Computed values

| crystal | symmetry | system | theory | remark | result | expt. |
|---|---|---|---|---|---|---|
| ordered Cd0.4Zn0.6Te | #8 | H_i^{×} center, 30-atom simulation cell | DFT (PBEsol) | doubtful: two programs disagree under PBEsol | largest local magnetic moment (spin contribution) 0.330 Bohr magnetons | - |
| NaTaOCl4 | C2/m | sheet, 1 layer | HSE06+D3 | - | ionization potential (IP) 8.87 eV | - |
| YNiSn | #189 | (10-10) slab, slab thickness = 12.5 Å | r2SCAN meta-GGA | - | average nearest-neighbor distance 2.725 angstrom; distance between the top and bottom atomic planes of the slab 11.09 angstrom; shortest interatomic distance 2.604 angstrom | - |
| AlNbO4 | #15 | (010) slab, slab thickness = 10.1 Å | HSE06 hybrid DFT | - | calculated band gap Eg 4.48 eV | - |
| CrTi2Ge2 | P4/mbm | Zr substituting for Ti, 1 in 12 | r2SCAN meta-GGA | - | lattice constant a 6.443 angstrom; lattice parameter c 3.633 angstrom; ⟨d⟩ from the doped site to its 6 NNs 2.707 angstrom; ΔV/V (per-atom volumes) 1.463 % | - |
| Ti4Mo | #87 | (110) slab, slab thickness = 10.1 Å | r2SCAN+D3(BJ)-ATM | - | surface formation energy 2.03 J m-2 | - |
| Sr2NiCuP2 | P-6m2 | (11-20) surface, 5.9 Å film | AM05 | doubtful: it includes the strain energy of another functional's geometry | surface formation energy 1.19 J m-2 | - |
| Li2TlAlSe4 | I-4 | neutral Se-on-Li antisite (site 1 of 2), 40-atom cell | r2SCAN meta-GGA | - | mean outward NN displacement Δr around the defect 0.179 angstrom; largest displacement of a host atom 0.677 angstrom | - |
| 4H-SnS2 | P63mc | Mo substituting for Sn, 1 in 8 | LDA+SOC | doubtful: the moment doesn't fit the electron count, so bands are partly filled on this k-mesh | calculated width of the largest electronic gap close to EF 0.241 eV; calculated gap between the highest occupied and lowest unoccupied levels 0.000 eV | undoped SnS2 (4-layer polytype, P63mc): band gap 2.22 eV (optical absorption) |
| Pt2FeNi2Si2 | #12 | - | HSE06 hybrid DFT | - | DOS within ~0.4 eV of EF 0.319 states/eV per atom; spin polarization near the Fermi level -12.70 %; largest local magnetic moment (spin contribution) 3.206 Bohr magnetons; formation energy referenced to the C2/m phases of Pt2Ni3Si2 and Pt2Fe3Si2 13.06 meV/atom | - |
| Fr2NaAgS2 | #12 | - | DD-PBE0 | - | calculated band gap Eg 3.06 eV | - |
| ordered InP0.25As0.5Sb0.25 | #111 | - | HSE06 hybrid DFT | - | calculated width of the largest electronic gap close to EF 0.286 eV; calculated gap between the highest occupied and lowest unoccupied levels 0.286 eV | - |
| HgPb2Br4 | #12 | (001) slab, slab thickness = 14.4 Å | SOGGA | - | calculated direct band gap 2.152 eV | - |
| WSTe | #187 | P_Te center, substitution level 1/8 | DFT-LDA | doubtful: it includes the strain energy of another functional's geometry | energy of substitution -0.12 eV | - |
| Rh3Sn | #221 | - | DFT-LDA | - | DOS within ~0.4 eV of EF 1.139 states/eV per atom | - |
| Pd3Ag2Sn | Cmmm | (010) surface, 6.1 Å film | DFT (PBEsol) | - | surface formation energy 1.40 J m-2 | - |
| Mn2GaGe | #107 | (110) slab, slab thickness = 3.8 Å | DFT (PBEsol) | doubtful | electron work function 4.68 eV | - |
| Ti3Ni2Si4 | #12 | (001) slab, slab thickness = 20.4 Å | v2-sregTM | - | DOS within ~0.2 eV of EF 0.527 states/eV per atom | - |
| In8N3As5 | #25 | v_In^{×} center (site 5 of 5), 32-atom supercell, referenced to the pure elements | PET-OMat-S (machine-learned potential) | - | defect formation enthalpy ΔHf 2.55 eV | - |
| Hf3Ti3VN7 | #160 | - | PET-OMat-S (machine-learned potential) | - | c44 169.9 GPa; ν_VRH 0.259 | - |
| LaYSiO5 | Pc | In substituting for Si (site 1 of 2), 1 in 4 | r2SCAN+rVV10 | - | energy of substitution 7.50 eV | - |
| InS | #58 | Ni_S center, substitution level 1/16 | HSE06 hybrid DFT | - | energy of substitution 2.54 eV | - |
| Ti2Cr2C3N | R-3m | (11-20) surface, 4.4 Å film | DFT (PBEsol) | - | DOS within ~0.2 eV of EF 0.726 states/eV per atom | - |
| Ca2MgPd4Sb3 | #115 | Cd_Ca center, substitution level 1/8 | r2SCAN meta-GGA | - | energy of substitution 2.68 eV | - |
| MgSO4 | #82 | (100) slab, slab thickness = 10.4 Å | r2SCAN+D3(BJ) | doubtful: it includes the strain energy of another functional's geometry | surface formation energy 0.53 J m-2 | - |
| Hg2Zn4SSe5 | #8 | - | DFT (PBEsol) | - | formation enthalpy -0.50 eV per atom | - |
| Sn3Cu2Ag | #167 | - | PET-MAD-S 1.6 (machine-learned potential) | - | K0 77 GPa | - |
| YAgW2O8 | #12 | - | PBE0 | - | calculated width of the largest electronic gap close to EF 5.428 eV; calculated gap between the highest occupied and lowest unoccupied levels 5.428 eV | - |
| Cu8Li3Zn3 | #12 | - | DFT (PBEsol) | - | formation enthalpy -0.08 eV per atom | - |
| Li2O | #136 | (001) slab, slab thickness = 13.8 Å | GW (G0W0 from r2SCAN) | doubtful | calculated direct band gap 5.603 eV | - |
| Zr3O2 | #167 | (10-11) slab, slab thickness = 13.8 Å | DFT-LDA | - | DOS within ~0.2 eV of EF 0.509 states/eV per atom | - |
| YSeF | #129 | v_F^{×} center, 24-atom simulation cell | r2SCAN meta-GGA | - | total spin magnetic moment of the cell 1 Bohr magnetons; largest local magnetic moment (spin contribution) 0.059 Bohr magnetons | - |